- Cd3B4O9 (No. 35): HSE06 hybrid DFT calculated lowest direct bandgap 4.46 eV, bandgap calculated with spin–orbit coupling (SOC) 4.26 eV, theoretical density 5.92 g/cm^3, E_hull (compound itself excluded from the hull) 128 meV/atom
- Ca3ZnO4 (No. 186): HSE06 hybrid DFT calculated lowest direct bandgap 3.47 eV
- MgZr3Sn3O13 (No. 173): HSE06 hybrid DFT calculated lowest direct bandgap 5.34 eV, bandgap calculated with spin–orbit coupling (SOC) 5.33 eV, theoretical density 5.90 g/cm^3, E_hull (compound itself excluded from the hull) 87 meV/atom
- CuGaSiSe4 (I-4): HSE06 hybrid DFT calculated lowest direct bandgap 1.78 eV, bandgap calculated with spin–orbit coupling (SOC) 1.67 eV, theoretical density 4.93 g/cm^3, E_hull (compound itself excluded from the hull) 45 meV/atom; vs lab value: CuGaSiSe4 (tetragonal): density = 4.71 g/cm³ (calculated from X-ray cell)
- Cu6SeS2 (No. 227): HSE06 hybrid DFT calculated lowest direct bandgap 0.31 eV
- cubic chromium mononitride: HSE06 hybrid DFT calculated lowest direct bandgap 1.87 eV
- Be2SiC2 (No. 137): HSE06 hybrid DFT calculated lowest direct bandgap 1.94 eV
- Cu2HgGeSeS3 (No. 8): HSE06 hybrid DFT calculated lowest direct bandgap 0.94 eV, bandgap calculated with spin–orbit coupling (SOC) 0.93 eV
- BaMo2O5F4 (No. 4): HSE06+D3 calculated lowest direct bandgap 4.11 eV, bandgap calculated with spin–orbit coupling (SOC) 3.76 eV, theoretical density 4.56 g/cm^3, E_hull (compound itself excluded from the hull) 38 meV/atom
- lanthanum(III) molybdate (No. 15): r2SCAN meta-GGA calculated lowest direct bandgap 4.03 eV; vs lab value: band gap = 3.6 eV (crystalline La2Mo3O12 with isolated MoO4 tetrahedra, powder, diffuse reflectance)
- TbCuS2 (No. 14): HSE06 hybrid DFT (remark: 4f levels left out) calculated lowest direct bandgap 2.17 eV
- KBaMg3As3 (P4/nmm): HSE06 hybrid DFT calculated lowest direct bandgap 1.63 eV